Calculated properties

Calculations on BaSrMgGa2Bi4 [Cm] with SevenNet-l3i5 (machine-learned potential) yield a formation energy of -0.5 eV/atom.

With PET-OMAD-S (machine-learned potential), we obtain for AgBiSiSe4 [P1] a volume of 27 Å³/atom.

Calculations on IrIn6O12 [R-3] (-0.5% uniaxial strain along [0001]) with N12 yield a volume of 12 Å³/atom.

With GGA-PBEsol, we obtain for In2AlP2As [I4/mmm] a formation energy of -0.1 eV/atom.

Calculations on Ti2SiGe [C2/m] (+1% biaxial strain in the (100) plane) with LDA yield a calculated band gap of 0.0 eV.

With mBEEF, we obtain for 4H hexagonal Ag (-1% uniaxial strain along [0001]) (remark: doubtful: the k-mesh, or the interpolation on it, may be too coarse) an energy relative to the unstrained cell of 0.459 meV/atom and a uniaxial stress, positive in tension of -0.960 GPa.

Calculations on NbFe2Pd8 [C2/m] with PET-OMat-S (machine-learned potential) yield a volume of 15 Å³/atom.

Calculations on In3Al5PAs7 [Pm] with MACE-MPA-0 (machine-learned potential) yield a shear modulus (Hill average) of 28.05 GPa, a Young's modulus (Hill average) of 74.12 GPa, a Poisson's ratio (Hill average) of 0.321, a Vickers hardness (empirical estimate) of 4.236 GPa, a longitudinal speed of sound in a polycrystal of 4.992 km/s and a transverse speed of sound in a polycrystal of 2.562 km/s.

Calculations on SnZn4Se5 [I-4m2] with TASK yield a calculated smallest direct gap of 2.108 eV.

With rVV10, we obtain for C4H12F4O2S2Sn2 [P-1] (at 1.5 GPa) (remark: without LO-TO splitting) a highest zone-center phonon frequency of 3098 cm-1.

With HSE, we obtain for BaCa3Se4 [Cmmm] a calculated band gap of 2.9 eV.

With LAK, we obtain for PtPd2In [P4/mmm] a volume of 17 Å³/atom.

With HSE, we obtain for GaAl4As5 [I-4m2] a calculated smallest direct gap of 2.162 eV and a hole mass (harmonic mean over directions) of 0.234 m_e.

With GGA-PBEsol, we obtain for La2SbSe [P4/mmm] a density of states within about 0.4 eV of the Fermi level of 0.437 states/eV per atom.

Calculations on LiTePSe [R3m] with HSE (remark: doubtful: it includes the strain energy of another functional's geometry) yield a formation energy of -0.2 eV/atom.

Calculations on Ba2OTe [P4/nmm] (-3% biaxial strain in the (001) plane) with GAM yield a volume of 33 Å³/atom. Experiment gives unstrained Ba2OTe (P4/nmm) a volume of 31.49 Å³/atom (200 K, diffraction).

With rev-vdW-DF2, we obtain for Hf2VSe4Te2 [C2/m] (at 6 GPa) a net magnetic moment of 0.2 μB/atom.

Calculations on TiCoPtAl [P4222] with EAM (force field) yield a volume of 15 Å³/atom.

With GGA-PBEsol, we obtain for Mn4GaGe3 [R3] a net magnetic moment of 0.8 μB/atom.

With HISS+SOC, we obtain for D1a MoNi4 a density of states within about 0.2 eV of the Fermi level of 0.542 states/eV per atom.

Calculations on NiFe [P42/mmc] (started as Pmmm) with r²SCAN yield a volume of 11 Å³/atom. Experimentally, NiFe (P4/mmm) has a volume of 11.49 Å³/atom (diffraction).

Calculations on NaInAs [C2/m] with GGA-PBEsol (remark: doubtful: the gap is so narrow that the bands may be crossed or inverted) yield a calculated smallest direct gap of 0.266 eV.

With MACE-MPA-0 (machine-learned potential), we obtain for Co3Pt2Cu2 [C2/m] a formation energy of 0.0 eV/atom.

Calculations on Cs2YbBrCl3 [Cmme] with r²SCAN (remark: doubtful) yield a hole mass (harmonic mean over directions) of 1.326 m_e.

Calculations on FePtNi14 [Amm2] with r²SCAN yield a calculated band gap of 0.0 eV.

Calculations on SrCu3Ge4O12 [Im-3] with revTPSS (remark: doubtful: it includes the strain energy of another functional's geometry) yield a formation energy of -1.4 eV/atom.

With GGA-PBEsol, we obtain for TiRu2MoN4 [P3m1] a density of states within about 0.2 eV of the Fermi level of 0.733 states/eV per atom.

Calculations on Rb4KI5 [Immm] with r²SCAN yield a shear modulus (Hill average) of 5.70 GPa, a Young's modulus (Hill average) of 14.62 GPa, a Poisson's ratio (Hill average) of 0.283, a longitudinal speed of sound in a polycrystal of 2.353 km/s and a transverse speed of sound in a polycrystal of 1.293 km/s.

Calculations on Sc3TiPd4 [I4/mmm] (-2% biaxial strain in the (001) plane) with GGA-PBEsol yield a density of states within about 0.2 eV of the Fermi level of 0.952 states/eV per atom, an energy relative to the unstrained cell of 4.892 meV/atom and a mean in-plane stress, positive in tension of -2.106 GPa.

Calculations on CdAlSbS [R3m] with PET-OMat-S (machine-learned potential) yield a formation energy of -0.4 eV/atom.

Calculations on LaRu2FeO6 [R3] with r²SCAN yield a reflectance at 589 nm of 23.99 %, a refractive index at 589 nm of 2.471, an extinction coefficient at 589 nm of 0.978, a refractive index at 193 nm of 2.023 and an extinction coefficient at 193 nm of 1.385.

With BLYP, we obtain for Zr2VSb [P4/mmm] (on the lattice of Zr2NbSb) a density of states within about 0.2 eV of the Fermi level of 0.857 states/eV per atom and a mean Fermi velocity of 2.855 10⁵ m/s.